We ran HISS on orthorhombic niobium metal (Nb) in Fddd and found that its V/N is 18 Å^3/atom. Experimentally, Nb (Im-3m) has a volume of 17.98 Å³/atom (diffraction).